PBE gives Nb4Zn3Al6Si3 (space group Pmm2, No. 25) an atomic volume of 15.5 Å³ per atom.
PBEsol predicts that GeSi3C3Sn (space group Pmm2, No. 25) has a N(E) within ~0.4 eV of E_F of 0.106 states/eV per atom.
PBEsol gives a GeSiCSn(11-20) slab (space group R3m, No. 160) (9.3 Å thin film) a surface energy γ of 1.19 J m-2.
PBEsol predicts that TiVO4 (space group P-421m) has a C13 of 161.1 GPa, a C33 of 458.2 GPa, a C44 of 119.1 GPa and a highest spin magnetic moment among all atomic sites of 0.720 μB.
r2SCAN gives a Ca(Ba) center in BaPtSi3 (space group I4mm, No. 107) (1 out of 5) a unit-cell parameter a of 4.400 Å, a unit-cell parameter c of 9.974 Å, an avg. dopant–NN distance (17 neighbors) of 3.308 Å and a ΔV_atom/V_atom of -2.122 %.
vdW-DF2 predicts that a V(In)^{×} center (site 3 of 4) in In4TeSe2S (space group P3m1, No. 156) (32 atoms per supercell, pure elements as reference) (remark: doubtful: it includes the strain energy of another functional's geometry) has a formation energy of 1.74 eV.
PET-MAD-S 1.6 (machine-learned potential) predicts that a La2Sb(100) slab (space group I4/mmm, No. 139) (4.7 Å thin film) has a surface energy γ of 0.83 J m-2.
MS2 gives TiNbCN (space group I-4m2, No. 119) (remark: doubtful: it includes the strain energy of another functional's geometry) a ΔH_f of -1.13 eV atom⁻¹.
PBE gives Bi substituting for Mo (site 2 of 3) in WMo3Se8 (space group Pmm2) (1 in 6) (remark: doubtful: it includes the strain energy of another functional's geometry) a ΔE_sub of 5.05 eV.
HSE06@PBE predicts that a Bi(Si) center (site 1 of 2) in α-Si3N4 (space group P31c, No. 159) (1 out of 12) has a theoretical largest E_g near the Fermi energy of 2.012 eV, a theoretical gap between the highest occupied and lowest unoccupied levels of 1.190 eV, a M_tot per cell of 1 μB and a highest spin magnetic moment among all atomic sites of 0.150 μB. Experiment gives undoped Si3N4 (P31c) an optical gap of 5.6 eV (powder, diffuse reflectance edge).
PBE predicts that Sc2PBr2Cl (space group Pmmm) has a ΔH_f of -1.42 eV atom⁻¹.
PBE+D3(BJ) predicts that a neutral In vacancy in Cu2InGaO4 (space group P-3m1) (32-atom cell) has a M_tot per cell of 3 μB and a highest spin magnetic moment among all atomic sites of 0.228 μB.
r2SCAN gives a V(Li)^{×} center in cubic perovskite LiBaH3 (40 atoms per supercell, pure elements as reference) (remark: doubtful: it includes the strain energy of another functional's geometry) a formation energy of 3.63 eV.
PBEsol predicts that a (100)-oriented slab of Fe2Ni3 (film thickness ~7 Å, {211}-oriented with respect to the parent cubic axes, Pt in place of the outermost Fe) has a mean NN distance of 2.423 Å, a height difference Δz between the highest and lowest atoms of 6.526 Å and a distance from a substituent to the closest unsubstituted atom of the slab of 2.522 Å.
PBEsol predicts that a RbAuS(100) slab (space group Cmcm, No. 63) (6.6 Å thin film) has an ionization potential of 4.42 eV.
PBEsol gives a Cu(i)^{×} center in Ga2S2Te (space group I4_1md, No. 109) (simulation box of 30 atoms) a largest atomic shift in the host crystal of 0.120 Å.